Computed values

At the GGA-PBEsol level, Mn1 Ni3 S4 (P-43m) shows a lowest optical phonon at the zone centre (negative if imaginary) of 119.5 cm⁻¹.
At the r²SCAN level, Hf1 Ir4 Ti1 Zn2 (I-4m2) shows a density of states within about 0.4 eV of the Fermi level of 0.372 states/eV per atom.
At the revTPSS level, F1 Na3 Te1 (Pm-3m) shows a volume of 20.6 Å³ per atom.
At the HSE level, Ce1 Cs2 I6 (P-3m1) shows a computed band gap of 1.94 eV.
According to LAK, Ba1 Ni1 O8 Se2 (R-3) has a net magnetic moment of 0.17 μB per atom.
At the Stillinger-Weber (force field) level, Cd5Zn2Se7 (R3m) shows a bulk modulus of 57 GPa.
At the DD-PBE0 level, hafnon (hafnium(IV) silicate) (uniaxial [001] strain of +1%) shows a computed smallest direct gap of 8.435 eV.
According to r2SCAN+D3(BJ), C20H16Br2 (P-1) ((001) biaxial strain, ε = +0.8%) (remark: doubtful) has a mean electron effective mass of 1.56 electron masses.
At the GGA-PBEsol level, Ag2 Hg1 S3 Se1 Sn1 (Cm) shows a lattice constant a of 8.256 Å, a lattice constant b of 8.133 Å, a lattice constant c of 7.177 Å, a density of 5.961 g/cm³ and a mean distance to the nearest neighbour of 2.482 Å.
At the DFT-LDA level, Ir1 O6 Sr2 Zr1 (C2/m) (under an applied pressure of 2 GPa) shows a density of states within about 0.2 eV of the Fermi level of 0.540 states/eV per atom and a largest spin moment on one atom of 0.000 μB.
According to r²SCAN, Pt2 Si4 Ti3 (P3m1) has a formation energy of -0.49 eV per atom.
At the PET-OMat-S (machine-learned potential) level, Ag2 Cd1 Ga1 La4 (R-3m) (remark: without LO-TO splitting) shows a highest zone-center phonon frequency of 122 cm⁻¹.
According to B3LYP, Cu2CdSnS3Se (Cm) (Cm order with 67% unlike pairs) has a computed band gap of 1.26 eV.
At the r2SCAN+D3(BJ) level, I2 O1 S1 (P21/m) shows a mean electron effective mass of 1.03 electron masses.
According to r²SCAN, σ-Ta2Al (P42/mnm) (+1.2% biaxial strain in the (110) plane) has a volume of 17.3 Å³ per atom.
According to r²SCAN, Au8 In1 Zn2 (C2/m) has a density of states within about 0.4 eV of the Fermi level of 0.265 states/eV per atom.
Experimentally, C6H18Cl4P2Si (P21/c) has a volume of 11.17 Å³/atom (120 K, diffraction). According to rVV10, C6H18Cl4P2Si (P21/c) has a volume of 10.9 Å³ per atom.
According to HSE12, Ag2 Cd1 Se3 Sn1 Te1 (Cm) has a volume of 29.4 Å³ per atom.
At the GGA-PBEsol level, Ga4 S4 Se1 Te1 (C2/m) (under an applied pressure of 6 GPa) shows a longest distance from Se to its first shell of neighbours of 2.954 Å and a change in volume of -7.395 %.
At the r²SCAN level, Hf8Ir4As3P (Cm) (on the lattice of Hf8Ni4As3P) shows a mean distance to the nearest neighbour of 2.550 Å and a mean distance from the Ir site to its 9 nearest neighbours of 2.685 Å.
At the PET-OMat-S (machine-learned potential) level, C3 Ge3 Si4 (R3m) (remark: without LO-TO splitting) shows a highest zone-center phonon frequency of 842 cm⁻¹.
According to DFT-LDA, Nb1 S2 Se2 W1 (Pm) ((001) biaxial strain, ε = +0.8%) has a density of states within about 0.4 eV of the Fermi level of 0.380 states/eV per atom.
According to TASK, Cs1 I3 K2 (P-3m1) has a hole mass (harmonic mean over directions) of 1.763 m_e.
According to r2SCAN+rVV10, Ge3 Se2 Sn3 Te4 (Cm) has a lattice constant a of 21.99 Å, a lattice constant b of 4.239 Å, a lattice constant c of 7.672 Å, a density of 6.093 g/cm³, a mean distance to the nearest neighbour of 2.841 Å and a β of the conventional cell of 108.8 °.
According to SevenNet-l3i5 (machine-learned potential), Bi1 Hf4 Ni4 Sb3 (Amm2) (remark: doubtful: it includes the strain energy of another functional's geometry) has an energy relative to the Fmm2 order of -0.933 meV/atom.
According to AM05, NbRu3O8 (C2/m) has a density of states within about 0.4 eV of the Fermi level of 0.722 states/eV per atom.
According to HSE, Mo1 O6 W1 (R3m) ((0001) biaxial strain, ε = -0.5%) has a mean electron effective mass of 0.81 electron masses.
Experiment gives NiLa2MnO6 (double perovskite) an ordered moment of 3 μB (ceramic, for Mn, neutron diffraction). At the GGA-PBEsol level, rhombohedral NiLa2MnO6 shows an elastic constant C44 of 72.29 GPa, a largest spin moment on one atom of 2.646 μB, a Poisson's ratio (Hill average) of 0.352, a longitudinal speed of sound in a polycrystal of 6.096 km/s, a transverse speed of sound in a polycrystal of 2.915 km/s and an elastic Debye temperature of 435.5 K.
At the MACE-MPA-0 (machine-learned potential) level, O6 Pb1 Si1 Te1 (P-6c2) shows a shear modulus (Hill average) of 47.52 GPa, a Young's modulus (Hill average) of 123.6 GPa, an elastic constant C11 of 235.9 GPa, an elastic constant C12 of 102.7 GPa, an elastic constant C13 of 43.89 GPa and an elastic constant C33 of 134.8 GPa.
According to WC, Mg1 Sc1 Ta1 (I4mm) has a density of states within about 0.2 eV of the Fermi level of 0.607 states/eV per atom and a mean Fermi velocity of 2.687 10⁵ m/s.
According to r²SCAN, Ga1 Ni1 Ru2 Zr4 (R-3m) has a computed band gap of 0.00 eV.
At the optB86b-vdW level, Ti2MnAu9 (P4/mmm) shows a net magnetic moment of 0.63 μB per atom.